DFT results

1. LiCl (lithium chloride) (space group #194): PET-OMAD-S+D3(BJ) (machine-learned potential) volume 16.4 A^3/atom; vs measured: LiCl (Fm-3m): volume 17.00 Å³/atom (diffraction)
2. AuLi2KO2 (space group #44): MACE-MPA-0 (machine-learned potential) volume 16.2 A^3/atom
3. NiFe (space group #221): GGA-PBE volume 11.6 A^3/atom; vs measured: NiFe (P4/mmm): volume 11.49 Å³/atom (diffraction)
4. 2H-germanium, under an applied pressure of 1.5 GPa: GFN1-xTB (tight binding) volume 23.9 A^3/atom; vs measured: Ge (Fd-3m) at ambient pressure: volume 22.63 Å³/atom (298 K, diffraction)
5. MoWGe2Si2 (space group #8), (010)-plane biaxial strain: +2.4%: PET-OMAD-S (machine-learned potential) volume 14.6 A^3/atom
6. cubic lanthanum dihydride: GGA-PBE volume 15.1 A^3/atom; vs measured: volume 15.00 Å³/atom (diffraction)
7. SnSi2Ge3 (space group #156), [0001] axis strained uniaxially by -2%: GFN1-xTB (tight binding) volume 24.4 A^3/atom
8. ReMo2NbS8 (space group #44), (010)-plane biaxial strain: +0.75%: PET-MAD-S 1.6+D3(BJ) (machine-learned potential) volume 18.3 A^3/atom
9. SnTiTe4 (space group #10), under an applied pressure of 4 GPa: PBE+D3(BJ) volume 26.2 A^3/atom
10. InCuLa2 (space group #123): GGA-PBE volume 27.7 A^3/atom
11. β-tin Si (space group I41/amd): PBE+D3 volume 15.2 A^3/atom; vs measured: Si (Fd-3m): volume 20.02 Å³/atom (diffraction)
12. CdZnW2O8 (space group P2), at 5 GPa: GGA-PBEsol volume 11.4 A^3/atom